## RbCaSbBr6 (P-31m, #162)
HSE06 results
V/N: 39.9 Å3/atom

## Kr (Fm-3m, #225)
HSE06+D3 results
V/N: 54.5 Å3/atom

## Li2BeSnSe4 (I-4), at 1.5 GPa
PBEsol results
V/N: 22.0 Å3/atom

## PdSn3 (Pmmn, #59), -0.5% equibiaxial strain in (001)
MACE-MPA-0 (machine-learned potential) results
V/N: 23.8 Å3/atom
lab value: unstrained PdSn3 (Cmce): volume 22.60 Å³/atom (diffraction)

## Fe2GaSi (P4/mmm, #123)
PBEsol results
V/N: 10.9 Å3/atom

## CdBi2 (P-3m1, #164)
PBEsol+D3 results
V/N: 29.0 Å3/atom

## Ag2CeN2 (P-3m1), +2.4% biaxial strain in the (0001) plane
r²SCAN results
V/N: 15.3 Å3/atom

## V4Mo3 (R-3m)
PBEsol results
V/N: 13.9 Å3/atom

## Ca4Zn2Al (R-3m, #166)
MACE-MPA-0 (machine-learned potential) results
V/N: 28.2 Å3/atom

## BaSrSnO4 (Cmcm, #63)
r²SCAN results
V/N: 15.7 Å3/atom

## Y2IrPd3 (R-3m, #166), under 4 GPa pressure
PET-MAD-S 1.6 (machine-learned potential) results
V/N: 17.9 Å3/atom

## AgCuBr6 (R-3)
LDA results
V/N: 23.9 Å3/atom

## rock-salt YSe (Fm-3m), -0.8% uniaxial strain along [001]
SOGGA results
V/N: 22.6 Å3/atom
lab value: unstrained YSe (Fm-3m): volume 23.19 Å³/atom (diffraction)

## Cd2Hg4Se3Te3 (P3m1, #156)
MS-B86bl results
V/N: 32.6 Å3/atom

## VCuSn2 (P4/mmm, #123)
PET-OMat-S (machine-learned potential) results
remark: not the ground state
V/N: 18.2 Å3/atom

## Nb3Co8Pt (P3m1, #156), under 6 GPa pressure
PBEsol results
V/N: 11.7 Å3/atom